{"formula": "orthorhombic Pb8Sn2Se3S3Te4", "sg": "Amm2", "xc": "PBEsol", "formation energy [eV/atom]": -0.41}
{"formula": "monoclinic potassium lead tin selenide K2PbSn2Se4", "sg": "C2/m", "xc": "mBEEF", "remark": "doubtful", "hole mass (harmonic mean over directions) [m_e]": 0.384}
{"formula": "(1 1 0)-oriented tetragonal Co-Pd-Al compound Co2PdAl3 surface", "sg": "P4/mmm", "case": "t_film = 4.0 Å", "xc": "HSE12s", "density of states within about 0.2 eV of the Fermi level [states/eV per atom]": 0.208, "spin polarisation near the Fermi level [%]": 28.37, "largest spin moment on one atom [μB]": 1.904}
{"formula": "(0 1 0)-oriented orthorhombic Hf3Pd2NiGaAl2 surface", "sg": "Amm2", "case": "t_film = 6.1 Å", "xc": "r2SCAN+rVV10", "work function [eV]": 4.14}
{"formula": "monoclinic iron nickel silicide Fe5Ni6Si", "sg": "C2/m", "case": "V_Ni⁰ (next to 6 Fe, 4 Ni and 2 Si), periodic cell with 24 atoms", "xc": "r²SCAN", "density of states within about 0.4 eV of the Fermi level [states/eV per atom]": 0.608, "spin polarisation near the Fermi level [%]": -46.39, "net spin moment of the cell [μB]": 35.51, "largest spin moment on one atom [μB]": 3.035}
{"formula": "(0 1 0)-oriented orthorhombic La-Ir-Ga compound La5IrGa2 surface", "sg": "Pbam", "case": "t_film = 12.1 Å", "xc": "r²SCAN", "work function [eV]": 2.63}
{"formula": "orthorhombic ruthenium diboride", "measured": "a = 2.866 Å (powder XRD, on the paper's own axes)", "xc": "r²SCAN", "lattice constant a [Å]": 2.868, "lattice constant b [Å]": 4.643, "lattice constant c [Å]": 4.038}
{"formula": "tetragonal barium silver bismuth phosphide BaAg2BiP", "sg": "P4/nmm", "case": "Au_Ag (4-fold site), 1 out of 16", "xc": "r2SCAN+SOC", "density of states within about 0.4 eV of the Fermi level [states/eV per atom]": 0.247}
{"formula": "TaFePt14", "sg": "P4/mmm", "case": "neutral N interstitial, 32-atom cell, from the pure elements", "xc": "PBEsol", "formation energy [eV]": 2.41}
{"formula": "Tl2MnSnTe4", "sg": "I-42m", "case": "neutral Te-on-Sn antisite, 32-atom cell", "xc": "HSE06", "remark": "not the ground state", "theoretical widest gap near the Fermi level [eV]": 0.644, "theoretical gap between filled and empty levels [eV]": 0.644, "net spin moment of the cell [μB]": 20, "largest spin moment on one atom [μB]": 4.637}
{"formula": "monoclinic zirconium telluride Zr2Te", "sg": "C2/m", "xc": "PBEsol", "volume [Å³/atom]": 24.0}
{"formula": "trigonal Sc-Ag-Zn compound ScAg3Zn8", "sg": "P3m1", "xc": "PBEsol", "volume [Å³/atom]": 15.1}
{"formula": "monoclinic Zr5C4N", "sg": "C2/m", "xc": "HISS", "density of states within about 0.4 eV of the Fermi level [states/eV per atom]": 0.117}
{"formula": "rhombohedral As3Se4", "sg": "R-3m", "case": "2D sheet, 2 monolayers", "xc": "HISS", "theoretical band gap [eV]": 0.00}
{"formula": "zirconium titanium tin sulfide ZrTi2Sn2S10", "case": "Bi_S (next to 3 Ti) in a sheet, 1 out of 30", "xc": "r²SCAN", "remark": "doubtful: a label or description may not fit the structure that was computed", "mean distance from the doped site to its 3 nearest neighbours [Å]": 2.823}
{"formula": "trigonal Sr-Ag-In compound Sr2Ag3In6", "sg": "P31m", "case": "H_i⁰, periodic cell with 33 atoms", "xc": "HSE06", "density of states within about 0.4 eV of the Fermi level [states/eV per atom]": 0.339}